When a C atom (bonded to 3 H and Al) of intact adsorbed AlMe2(OiPr) on bare Rh(111) (coverage 1.01 per nm²) is calculated with r2SCAN on r2SCAN+rVV10 geometries (remark: partly dissociated, with a bond stretched by over 18%; at best metastable, as a reacted form is lower), the initial-state Bader charge of C (no core hole) is -0.70 e, the final-state partial charge on C from Bader analysis, including the charge of the core hole is -1.35 e and the adsorbate's uptake of Bader electrons in response to core ionisation (overstates the charge transfer) is 0.49.
When the reaction MoO2Cl2 → MoO2Cl* + Cl* at a full inhibitor layer of butanethiol (bound by BuSH + OH* → C4H9S* + H2O; 5.2 per nm²), less one molecule per cell, on amorphous InGaZnO4 with 6.9 OH per nm² (1.16 nm² cell, gas at 10 Pa) is calculated with transition-state theory on optB88-vdW//r2SCAN+rVV10 (remark: not checked against measurements; from a constrained structure, not a true saddle; one patch of a glass that a learned potential made; the product can fall back, so it assumes a further step that takes 1 s; the slab has a lower form; the top may be a constrained point on the way into the layer; with estimated vibrations), the log10 of the net rate per site in s⁻¹ at 250 °C, for this reaction in the absence of competing ones is -4.1, the log10 of the net rate per site in s⁻¹ at 400 °C, for this reaction in the absence of competing ones is -6.1 and the log10 of the net rate per site in s⁻¹ at 550 °C, for this reaction in the absence of competing ones is -7.3.
When polar orthorhombic (Pca21) ZrO2 with Ce on 6.25% of the cation sites ((001) film at +1% biaxial strain, one quasi-random Zr30Ce2O64 cell, single domain, axis 1 the long one and 3 along the polarization as counted from fluorite) is calculated with r²SCAN (remark: not checked against measurements), the second-order elastic constant C11 is 281 GPa, the second-order elastic constant C22 is 367 GPa, the second-order elastic constant C33 is 358 GPa, the second-order elastic constant C23 is 118 GPa, the second-order elastic constant C13 is 83 GPa and the second-order elastic constant C12 is 100 GPa.
We ran transition-state theory with Eckart tunneling on ωB97M-V//ωB97X-D3(BJ) on the gas-phase conversion of GeCl₄ to GeCl₃NHNH₂ via protonolysis by N₂H₄ with release of HCl (remark: this method missed its lab check on rates) and found that its log10 per-collision reaction probability (HPL, 100 °C) is -11.9, its log10 per-collision reaction probability (HPL, 200 °C) is -10.4, its log10 per-collision reaction probability (HPL, 300 °C) is -9.5 and its log10 per-collision reaction probability (HPL, 400 °C) is -8.8.
When an O_P center in InP (indium phosphide) (charge 0, spin 1/2, about Td symmetry, nucleus: In with 4 P at 2.56 to 2.58 Å, 6.38 Å from the atom with the most spin, mean of 12 alike) is calculated with HSE (remark: the isotropic part lacks core polarization), the isotropic hyperfine coupling constant a_iso for ¹¹⁵In is 81.2 MHz and the axial hyperfine parameter b for indium-115 (with A∥ = a + 2b) is 2.93 MHz.
Measurements on Si3N4 (P63/m) find a thermal conductivity of 180 W/(m K) (along c, 300 K). We ran PBEsol (partly with r2SCAN force constants) + Boltzmann transport (3- and 4-phonon and isotope scattering) on β-silicon nitride (remark: the same calculation in r2SCAN missed its lab check; this method makes the pure crystal's conductivity far too high) and found that its in-plane (⊥ c) lattice thermal conductivity at 300 K is 112 W/mK and its phonon thermal conductivity parallel to the c-axis at T = 300 K is 265 W/mK.
In experiments on Al (fcc, Fm-3m), the work function is 4.2 eV (photoelectric). We ran r2SCAN+rVV10 on rescaled PBEsol geometries on the (701) surface of Al (space group Fm-3m) (unreconstructed, vicinal to (100)) (remark: not checked against measurements) and found that its WF is 4.35 eV.
When the second transition state in the aqueous cleavage of the Zr-O bond of Zr(OH)3-OSi(OH)3 (a cluster model of a silicate of Zr) by HF with H3O⁺ (3 further explicit waters, etchant at 1 mol/L, its parts already together, a path on which the metal first binds the new group; at this point: 2 H transfers) is calculated with B3LYP-D4/C-PCM, the zirconium–oxygen separation along the bond to the leaving group is 2.220 Å and the imaginary frequency magnitude is 709 1/cm.